Calculated properties

harmonic transition-state theory on r2SCAN+rVV10//rev-vdW-DF2 predicts that the reaction between N,N′-dimethylacetamidinate (Me-amd*) and O* forming CH3NC(CH3)NCH2* and OH* on Cu(111) (Me-amd: N,N'-dimethylacetamidinate) (remark: the same calculation in rev-vdW-DF2 missed its lab check on barriers) has a lg(k_f/s⁻¹) at 200 °C, site-normalised, unit coverages of 3.3, a lg(k_f/s⁻¹) at 300 °C, site-normalised, unit coverages of 4.9, a lg(k_f/s⁻¹) at 400 °C, site-normalised, unit coverages of 6.0 and a log10 of the reverse rate constant in s⁻¹ at 300 °C, per site at unit coverages of 4.2.
r2SCAN on HSE06 geometries predicts that the Y–C complex (Y_Hf–C_O) in HfO2 (hafnium oxide) (Pca21, #29) (charge 0, spin 1/2, on the O site with 4 Hf at a mean 2.18 Å, about C1 symmetry, nucleus: Hf with 6 O at 2.03 to 2.23 Å and 1 C at 2.21 Å, 2.21 Å from the atom with the most spin) (remark: the electron may be partly the host's own) has a local spin population from Voronoi analysis of -0.003 electrons.
ωB97M-V/SMD//B3LYP-D4 predicts that rupture of the Al-N linkage in the AlF2(H2O)-NHAl(OH)2(H2O) cluster (a model of AlN) by H2O2 with its O-O bond intact, in water (3 extra explicit H2O, [etchant] = 1 M, incoming ligand coordinates to the metal first) (remark: this method missed its lab check; the metal has fewer neighbors than in many solids, so may react far more easily than its film; the metal may hold too few waters; ωB97M-V's barriers on metals are below measured ones; forms with a further bridge, which can be much lower, were left out) has a contribution of the gas-phase electronic energy to Δ‡G at T = 25 °C of 99.0 kJ/mol, a solvation part of ΔG_act (continuum model, T = 25 °C) of -15.2 kJ/mol, a ΔZPE term of the free-energy barrier ΔG‡ at 25 °C of -14.9 kJ/mol, a finite-temperature enthalpy correction to the Gibbs free energy barrier (without ZPVE) at 25 °C of 3.0 kJ/mol and a −TΔS‡ at 25 °C of -7.9 kJ/mol.
When IrSi (Pnma) is measured, a = 5.558, b = 3.211, c = 6.273 Å (diffraction, on the paper's own axes). r2SCAN meta-GGA gives IrSi (iridium silicide) (Pnma, #62) (short axis b, intermediate axis a, long axis c) an a-axis length of 5.540 Å, a cell length b of 3.259 Å and a unit-cell edge length c of 6.265 Å.
r2SCAN meta-GGA gives 3C-SiC (F-43m) at a substitutional Zn doping level of 7.6×10²⁰/cm³ (1.56% of C sites) (periodic neutral impurities, r2SCAN lattice of the undoped host, spin-orbit coupling neglected) (remark: not checked against measurements) an Ω_cell × rms hole–dopant matrix element M_kk′ for k and k′ 0.62 Å⁻¹ apart at 0.14 eV from the band edge of 23 eV Å³.
HISS predicts that a Ni dopant on a B site (Ni_B) in c-BN (net magnetization 2 μB (q = -1), 1 μB (q = -2)) (remark: such values missed their lab check) has a reorganization energy in charge state -1, from the optimized geometry of charge state -2 of 0.48 eV, a Huang–Rhys S of the final charge state -1 after a vertical transition at the geometry of charge state -2 of 4.9, an effective phonon energy ħΩ in charge state -1, along the -1/-2 configuration coordinate of 83 meV, a reorganization energy in charge state -2, from the optimized geometry of charge state -1 of 0.47 eV, a Huang–Rhys S of the final charge state -2 after a vertical transition at the geometry of charge state -1 of 4.8 and an effective phonon energy ħΩ in charge state -2, along the -1/-2 configuration coordinate of 81 meV.
ωB97M-V//r2SCAN+rVV10 gives the reaction AsH3(g) → AsH2* + H* (dissociative adsorption; AsH2 goes to the Ga atom and H to the Sb atom) at two bonded surface atoms (bare Ga and bare Sb) on clean GaAs(110) surface (A = 1.35 nm² per surface cell) (remark: r2SCAN+rVV10 missed its lab check on barriers) an activation barrier from the adsorbed state of 1.44 eV, an apparent activation energy (TS relative to the separated reactants) of 0.76 eV and a backward reaction barrier of 0.83 eV.
HSE06 on r2SCAN geometries gives a Ga atom (bonded to 5 O; 3.39 Å from the defect) at an O vacancy holding one H (charge -1; as H on metal; the missing O was bonded to 1 In and 2 Ga; nearest metals Ga at 1.7 Å, Ga at 2.1 Å, Ga at 2.5 Å, In at 3.2 Å and In at 3.4 Å) in amorphous mixed oxide of indium, gallium and zinc in the atomic proportions 1:2:1 (remark: such values missed their lab check; a learned potential made the glass; metals trap two of the electrons, and in HSE06 such forms are almost never as stable as charge +1; includes a lasting rearrangement of the glass) a NQCC C_Q for Ga-71 of -17.5 MHz.
r2SCAN with half a core hole gives an O atom (neighbours Ga at 1.81 Å (which has 4 O), Zn at 1.98 Å (5 O), In at 2.09 Å (5 O); 2.96 Å from the defect) at an O vacancy (charge +2; the missing O was bonded to 3 In and 1 Ga; nearest metals Ga at 2.1 Å, In at 2.3 Å, In at 2.4 Å, In at 2.8 Å and Zn at 2.9 Å) in amorphous mixed oxide of indium, gallium and zinc in the atomic proportions 3:2:1 (broadened by 1 eV, energy scale aligned to the experimental peak of ZnO) (remark: such values missed their lab check; a learned potential made the glass; includes a lasting rearrangement of the glass) a leading-edge position of the O K-edge XAS at σ_abs = 0.25 Mb of 531.75 eV, a normalized first moment of the O K-edge XAS spectrum over 528–548 eV of 539.06 eV, an O K-edge NEXAFS peak position (1st of 2) of 534.8 eV and an O K-edge absorption peak energy (2nd of 2 peaks) of 538.7 eV.
LDA on PBEsol geometries gives niobium atoms randomly occupying aluminum lattice sites in intermetallic NiAl (Pm-3m, #221) (defect concentration 24% on the Al sublattice, 11.8 per 100 sites overall, FM starting configuration) a mean absolute value of the on-site magnetic moments m_i of 0.00 μB and a maximum absolute atomic magnetic moment of 0.00 μB.
HSE06 ΔSCF on r2SCAN geometries gives the O–Be complex (O_C–Be_Si) in 4H-SiC (4H polytype, charge 0, on the C site with 4 Si at 1.88 to 1.90 Å and the Si site with 4 C at 1.88 to 1.89 Å, atom: O with 3 Si at 1.86 Å, part of the defect) (remark: such values missed their lab check) an O 1s core-level binding energy shift relative to substitutional O on the C site in charge state +2 of -1.02 eV.
HSE06-D3(BJ)//r2SCAN+rVV10 with a ωB97M-V cluster correction predicts that the etch step (*N)SiF3 + HF(g) → *NH + SiF4(g) (HF breaking the last Si-N back bond; once the site has reacted with 2 HF; the site also has a dative bond to *NH2) on amorphous Si3N4 with 4.3 NH2 and 4.3 NH per nm² (at the Si that starts bonded to F at 1.61, F at 1.61, F at 1.63, N at 1.73 and N at 2.15 Å, whose 1.73 Å bond breaks, 1.16 nm² cell) (remark: r2SCAN+rVV10 missed its lab check on barriers; a barrierless path may exist; its edge-sharing tetrahedra may be unusually reactive; one patch of a glass that a learned potential made; one site of one small amorphous model; the saddle covers only part of the step; the surface is metastable, as it has a lower form) has an energy barrier from the adsorbed reactants to the transition state of 1.48 eV, an E(TS) − E(separated reactants) of 0.63 eV and an E_a,rev (from an intermediate) of 1.86 eV.
r2SCAN meta-GGA predicts that O_i near the a-La2O3/a-SiO2 interface (site 2.7 Å deep on the a-La2O3 side of interface 1, coordination 2 La + 1 O for q = 0, 3 La + 1 Si for q = -2) (remark: one site in one model; includes a wider rearrangement of the stack; the defect moves or rebonds away from this site; not converged with the cell's size; the same calculation in HSE06 missed its lab check) has an E(0/-2) − E_V, with E_V of amorphous La2O3 of 0.77 eV.
ωB97X-D3(BJ) gives the product complex of the gas-phase ligand exchange HfI4 + Al(C2H5)3 → Hf(C2H5)I3 + Al(C2H5)2I (singlet) an Al–I distance (bond formed in the reaction) of 2.64 Å and a Mayer bond order of the Al–I bond formed in the reaction of 0.62.
PBEsol ΔSCF on r2SCAN+rVV10 geometries gives a Zr atom (bonded to 4 O, and to O of the surface) of intact adsorbed Zr(OEt)4 on (101) surface of α-cristobalite SiO2 with a single-silanol density of 4.9 nm⁻² (at a coverage of 0.61/nm²) (remark: its lab check passed, but had no case like this; its calibration, in a metal, may not carry over; less sure for a transition metal in a compound) a Zr 3d5/2 binding energy (referenced to the vacuum level of the adsorbate-free surface, calibrated to one measured line) of 186.65 eV.
HSE06 on r2SCAN geometries predicts that an O atom (bonded to 1 In and 3 Ga; to 1 In and 2 Ga without the defect; 3.96 Å from the defect) at interstitial H (charge -1; as H on metal; nearest metals Ga at 1.5 Å, Ga at 2.6 Å, Ga at 2.7 Å, In at 2.8 Å and Ga at 3.1 Å) in a-InGaO (In:Ga = 1:5) (remark: such values missed their lab check; a learned potential made the glass; usually not the lowest form at this charge; includes a lasting rearrangement of the glass; the sign means little, as η is near 1) has a ¹⁷O quadrupole coupling constant (C_Q) of 3.12 MHz.